[r²SCAN] NiCo4VS8 (space group R3m, rhombohedral), neutral v_V defect, V-rich (remark: ends as Co on V's site, 4.1 Å from a vacancy of Co): E_form = 3.3 eV
[GW (G0W0 from r²SCAN)] CeHf7O16 (space group P1, triclinic): computed VBM–CBM gap = 3.9 eV
[r²SCAN + spin-orbit coupling] Mg2Co5PtB2 (space group P4/mbm): orbital magnetic moment of platinum with spins along the a axis = 0.113 Bohr magnetons
[r²SCAN] Ag2CdF6 (space group P-1, triclinic): electron band mass = 21.00 m₀
[r²SCAN] Ir2Pt (space group Immm, orthorhombic), Mössbauer signal from 193Ir nuclei: Mössbauer quadrupole splitting of iridium = -0.40 mm/s, EFG Vzz (Ir) = -2.60 ×10²¹ V/m², EFG asymmetry (Ir) = 0.03
[r²SCAN] Yb2RuH6 (space group Fm-3m, cubic), at 300 K: lattice thermal conductivity κL = 5.8 W/(m K), isotopically pure lattice thermal conductivity = 5.9 W/(m K), phonon thermal conductivity κph in grains of size 100 nm = 3.8 W/(m K), lattice thermal diffusivity = 2.8 mm²/s
[r²SCAN with HSE06 band edges] rutile HfO2, Zr_Hf defect (remark: further charges may be stable): photoluminescence linewidth at 300 K for recombination of a valence-band hole with the defect in charge state -2 = 0.64 eV
[r²SCAN] Sr5(PO4)3Cl (space group P63/m), at 300 K: percentage contribution of four-phonon processes to the scattering of heat-carrying phonons = 7, tunnelling contribution as a percentage of thermal conductivity = 35
[r²SCAN+rVV10 with HSE06 band edges] MgAl2S4/Bi2Te2S bilayer: CBO (MgAl2S4 − Bi2Te2S) = 2.070 eV
[r²SCAN] Pd5Au2Ga (space group I4/mmm, tetragonal): EFG Vzz (Au) = 1.74 ×10²¹ V/m², EFG asymmetry (Au) = 0.00, absolute value of eQV_zz/h at the gold nucleus = 23.0 MHz, highest ν_NQR(Au) = 11.5 MHz
[HSE06] ZrSiO4 (space group I41/amd, tetragonal), F_O-F_O complex (remark: F_O–F_O(0) is lower with its parts further apart; the host may rearrange around F_O–F_O(0)): binding energy of the complex (> 0 is attractive) for neutral pair from neutral constituents = 1.49 eV
[r²SCAN+rVV10] HfGeS4 (space group Cmc21, orthorhombic): root-mean-square displacement of sulfur atoms along a at 298 K = 0.090 Å, rms displacement of S along the b axis at 298 K = 0.106 Å, S c-axis RMS displacement at 298 K = 0.100 Å
[r²SCAN] PtHg2 (space group P4/mmm, tetragonal): EFG Vzz (Pt) = -8.51 ×10²¹ V/m², EFG asymmetry (Pt) = 0.00, EFG Vzz (Hg) = 48.6 ×10²¹ V/m², EFG asymmetry (Hg) = 0.51, absolute value of eQV_zz/h at the mercury nucleus = 455 MHz, highest ν_NQR(Hg) = 237 MHz
[r²SCAN+U] KV(HPO3)2 (space group Cmc21, orthorhombic): root-mean-square displacement of oxygen atoms along a at 298 K = 0.110 Å, rms displacement of O along the b axis at 298 K = 0.111 Å, O c-axis RMS displacement at 298 K = 0.137 Å
[r²SCAN] Fe5Ni2Ir (space group I4/mmm, tetragonal), Mössbauer signal from 193Ir nuclei: Mössbauer quadrupole splitting of iridium = -0.58 mm/s, EFG Vzz (Ir) = -3.77 ×10²¹ V/m², EFG asymmetry (Ir) = 0.00
[GW (G0W0 from r²SCAN)] Hf2Ni2GaSb (space group I-42d, tetragonal): computed direct gap Eg^dir = 0.68 eV, computed Eg (with SOC) = 0.62 eV, computed min. direct gap (incl. SOC) = 0.62 eV
[r²SCAN+rVV10] CdAlSbSe (space group R3m): one-dimensional r.m.s. amplitude of vibration of cadmium atoms at 298 K = 0.138 Å, one-dimensional r.m.s. amplitude of vibration of aluminum atoms at 298 K = 0.115 Å, one-dimensional r.m.s. amplitude of vibration of antimony atoms at 298 K = 0.111 Å, one-dimensional r.m.s. amplitude of vibration of selenium atoms at 298 K = 0.118 Å
[r²SCAN + spin-orbit coupling] K3Gd(PO4)2 (space group P21/m, monoclinic): orbital moment μL of Gd for spins parallel to [−0.42 0 1] = 0.016 Bohr magnetons, Gd orbital magnetic moment (spin quantization axis along b) = 0.015 Bohr magnetons
[r²SCAN] MgIrPd2B (space group P4/mmm, tetragonal): EFG Vzz (Ir) = -22.7 ×10²¹ V/m², EFG asymmetry (Ir) = 0.00
[r²SCAN] RbCrOsO6 (space group P312), 189Os Mössbauer spectrum: quadrupole coupling eQV_zz at the Os site = 6.30 mm/s, EFG Vzz (Os) = 8.84 ×10²¹ V/m², EFG asymmetry (Os) = 0.32
[r²SCAN+rVV10] IrTeSe (space group P3m1, trigonal), Mössbauer signal from 193Ir nuclei: Mössbauer quadrupole splitting of iridium = 0.90 mm/s, EFG Vzz (Ir) = 5.82 ×10²¹ V/m², EFG asymmetry (Ir) = 0.00
[AM05] LiI (space group Fm-3m, cubic) (remark: without LO-TO splitting): ω_max(Γ) = 134 cm⁻¹; vs lab value: LiI (Fm-3m): highest zone-centre phonon = 144 cm⁻¹ (film, far-infrared transmission)
[r²SCAN + spin-orbit coupling] ScTaFeRu (space group F-43m, cubic): magnetocrystalline anisotropy K = 0.083 MJ/m³, anisotropy energy E_ani = 0.031 meV per magnetic atom
[r²SCAN] TaCoRuPt (space group Pmmm, orthorhombic): EFG Vzz (Pt) = 14.5 ×10²¹ V/m², EFG asymmetry (Pt) = 0.24
[r²SCAN+rVV10 with HSE06 band edges] BiScTe3 (space group R3m, rhombohedral), Gd_Bi defect, in the growth that favours it most: defect formation energy of the 0 charge state for EF at the valence band edge = 0.28 eV
[r²SCAN] MnHC2O3 (space group P21/c, monoclinic), at 300 K: percentage contribution of four-phonon processes to the scattering of heat-carrying phonons = 12, tunnelling contribution as a percentage of thermal conductivity = 17
[r²SCAN + spin-orbit coupling] Fe2MnGa (space group P4/mmm, tetragonal): Fe orbital moment for magnetization along the c axis = 0.048 Bohr magnetons, Mn orbital moment for magnetization along the c axis = 0.011 Bohr magnetons, orbital magnetic moment of iron with spins along the a axis = 0.050 Bohr magnetons, orbital magnetic moment of manganese with spins along the a axis = 0.014 Bohr magnetons
[r²SCAN] Ti2Ni2IrPtGa2 (space group Pm, monoclinic): cell volume per atom = 14 A^3/atom
[r²SCAN + spin-orbit coupling] Rb2Mo(IO3)6 (space group R-3, rhombohedral): magnetocrystalline anisotropy K = -0.62 MJ/m³, anisotropy energy E_ani = -1.7 meV per magnetic atom
[r²SCAN] TaNiPtCu (space group I-4m2): absolute value of eQV_zz/h at the copper nucleus = 0.263 MHz, highest ν_NQR(Cu) = 0.131 MHz
[r²SCAN + spin-orbit coupling] K5CuSb2 (space group R-3m) (remark: The undoped crystal's own electrons and holes change the coefficient by 10 μV/K or more up to 10¹⁸ per cm³ at 900 K, and the second set's often at heavier doping and lower temperature too. Those values hang on the gap, and on giving electrons and holes the same relaxation time. r2SCAN usually makes a gap too narrow. HSE06 gives these bands a gap of 1.34 eV): intrinsic thermopower at 600 K = -931 μV/K
[r²SCAN+rVV10 and r²SCAN] Ag2SnTeS2 (space group Imm2, orthorhombic): effective mass of the hole polaron = 0.34 m₀